DFT results

At the HSE06 hybrid DFT level, LaInSe3 (No. 62) shows an electron band mass of 0.44 m₀.
According to HSE06 hybrid DFT, rhombohedral vanadium(III) oxide (remark: doubtful: it relaxed to a cell whose proportions differ from the given one's by over 8%) has a volume per atom of 10.1 Å³ per atom. In the lab, V2O3 (R-3c) shows a volume of 9.86 Å³/atom (diffraction).
According to rVV10, Bi4SSe3Te2 (No. 160) (remark: without LO-TO splitting) has a maximum zone-center phonon frequency (no LO-TO splitting) of 204 cm⁻¹.
At the PET-MAD-S 1.6 (machine-learned potential) level, Al4GaSb4As (No. 44) shows a Debye temperature from elastic constants of 286.3 K.
According to r2SCAN meta-GGA, B5PAs3Sb (No. 160) has a crystallographic density Dx of 5.066 g/cc, an average nearest-neighbor distance of 2.054 Å, a lattice parameter a of 3.419 Å, a unit-cell edge length c of 41.92 Å and an average B-site bond length (4 nearest neighbors) of 2.096 Å.
According to DFT (PBEsol), AlGa3O4 (No. 5) has a mean electronic dielectric constant ε∞ of 4.685 and a static refractive index n(0) averaged over directions of 2.165.
At the LDA+SOC level, LaZnCd (No. 194) shows a density of states within about 0.4 eV of the Fermi energy of 0.883 states/eV per atom.
According to r2SCAN meta-GGA, Ti4Fe (No. 87) ((001) in-plane biaxial strain of +0.8%) has a density of states within about 0.2 eV of the Fermi energy of 1.208 states/eV per atom, a strain-induced change in total energy of 1.547 meV/atom and an average in-plane stress (tensile positive) of 2.033 GPa.